DFT results

We ran r²SCAN on the (010) orthorhombic AlLa₂Te surface in No. 63 and found that its workfunction is 3.46 eV.

When hexagonal Ga₃IrTi₂ in No. 194 is calculated with r²SCAN, the net magnetization is 0.33 μB per atom.

When rhombohedral PtTe in No. 166 is calculated with vdW-DF-cx, the E_form is -0.31 eV atom⁻¹.

When monoclinic SbSe₃Y in No. 11 is calculated with r2SCAN+rVV10 (remark: no self-trapped carrier was found), the self-trapped hole (STH) binding energy is 0.00 eV.

When ScIr3B2 in P6/mmm is calculated with r²SCAN, the E_form is -0.69 eV atom⁻¹.

When the (10-10) trigonal La₇MoO₄₈Sb₈Ti₈ surface in No. 149 is calculated with r²SCAN (remark: may be polar), the surface energy per unit area is 1.10 J/m2.

When monoclinic C₄O₃Zr₈ in No. 12 is calculated with r²SCAN, the surface energy γ of the lowest-energy face in its most stable termination is 1.55 J/m2 and the work function ϕ of the energetically favoured termination of the easiest-to-form crystal face is 2.94 eV.

When monoclinic Cl₂Hg₂O₂Sr in No. 14 is calculated with an optimally tuned hybrid (PBE-based), the tuned short-range exact-exchange admixture is 19.0 % and the second central moment of the Wannier function used in the tuning procedure is 2.05 Å².

When cubic H₆LaNaOs in No. 216 is calculated with HSE, the calculated band gap is 3.73 eV.

When the (001) orthorhombic FeSi₂Ta surface in No. 71 is calculated with RPBE, the adsorption energy of CO calculated with the RPBE functional is -2.183 eV.

When monoclinic MnRh₂Se₄ in No. 12 is calculated with r2SCAN+rVV10, the calculated smallest direct band-gap energy Eg,dir is 0.28 eV.

We ran HSE06 with spin-orbit coupling where it matters, at 300 K on TlAgO2 in R-3m and found that its m*_DOS,e (HSE06) is 0.24 m0.

When orthorhombic AuRb₂Sb in No. 63 is calculated with G0W0 with spin-orbit coupling, the calculated band gap is 2.01 eV.

We ran r²SCAN on MnPd3Cu4 in Pmm2 and found that its ρ is 9.86 g/cc, its decomposition energy ΔEd (compound minus competing phases) is 36 meV/atom, its cohesive energy Ec is 4.09 eV atom⁻¹ and its Fermi-level density of states is 0.36 per eV per atom.

When the (310) orthorhombic In₃MgPd₂ surface in No. 63 is calculated with r²SCAN, the workfunction is 3.93 eV.

We ran r2SCAN+rVV10 on orthorhombic Ho₂Se₂Te in No. 71 (remark: 4f moments left out) and found that its net magnetization is 0.00 μB per atom.

We ran GGA-PBEsol on monoclinic SbSe₁₅Zn₁₆ in No. 8 and found that its E_form is -0.59 eV atom⁻¹.

When the (112) surface of Mn3Ga2Al2 in C2/m is calculated with r²SCAN (remark: on (112), nearest to Al), the DFT-r2SCAN reaction barrier for H₂O dissociation from the adsorbed molecular precursor is 0.80 eV, the r2SCAN E_act for surface dissociation of H₂O (gas-phase initial state) is 0.42 eV and the ETS for H₂O dissociation in r2SCAN is 0.42 eV.

When the (101) orthorhombic Au₂Cs₃ surface in No. 62 is calculated with r²SCAN, the workfunction is 1.81 eV.

When triclinic Bi₈In₃Nb₄O₂₈W in No. 1 is calculated with r²SCAN, the E_form is -1.94 eV atom⁻¹.

When the (101) orthorhombic NbSn surface in No. 62 is calculated with r²SCAN (remark: on (101), O next to Nb and Sn, H to Nb), the dissociative chemisorption energy of H₂O with fragments on neighbouring sites at the r²SCAN level is -1.81 eV.

When AsSe in Pbcn is calculated with r2SCAN+D4, the shear modulus is 13 GPa and the Young's modulus of elasticity is 33 GPa. Measurements on AsSe (amorphous) find a Young's modulus of 12.96 GPa.

When cubic CdS₄Sc₂ in No. 227 is calculated with HSE, the calculated smallest direct band-gap energy Eg,dir is 1.96 eV and the calculated band gap including spin-orbit coupling is 1.93 eV. In the lab, it shows a band gap of 2.3 eV (spinel).

We ran r²SCAN on rhombohedral Al₈C₇Ti in No. 166 and found that its E_form is -0.28 eV atom⁻¹.

We ran r2SCAN, with faces that a learned potential relaxed and DFT didn't on La-327-2222 in No. 63 and found that its 5 nm particle formation energy from slabs optimized with a machine learning potential rather than DFT is -2.636 eV atom⁻¹.

When Sc₂Se₄Zn spinel is calculated with evGW0, the calculated band gap is 1.74 eV. In the lab, Sc2Se4Zn (Fd-3m) shows a band gap of 1.33 eV (powder, band-to-band photoluminescence peak).

When orthorhombic GeNiPt₂ in No. 69 is calculated with r²SCAN, the bulk modulus B is 214 GPa.

When the (2-30) triclinic Hf₁₁N₁₂ surface in No. 2 is calculated with GGA-PBEsol, the surface energy per unit area is 1.67 J/m2.

When monoclinic Ge₂NiZr₂ in No. 12 is calculated with DFT-LDA, the shear modulus is 87 GPa and the Young's modulus of elasticity is 222 GPa.

When Hf2NbTe2 in I4/mmm is calculated with r2SCAN+rVV10, the net magnetization is 0.00 μB per atom.

We ran r²SCAN on the (10-11) trigonal Bi₂CaMg₂ surface in No. 164 and found that its surface energy per unit area is 0.41 J/m2.

When hexagonal Co₅Gd in No. 191 is calculated with r²SCAN, the ρ is 9.02 g/cc, the decomposition energy ΔEd (compound minus competing phases) is 7 meV/atom, the cohesive energy Ec is 4.67 eV atom⁻¹ and the Fermi-level density of states is 1.20 per eV per atom. When it is measured, the density is 8.828 g/cm³ (CaCu5 type, X-ray density).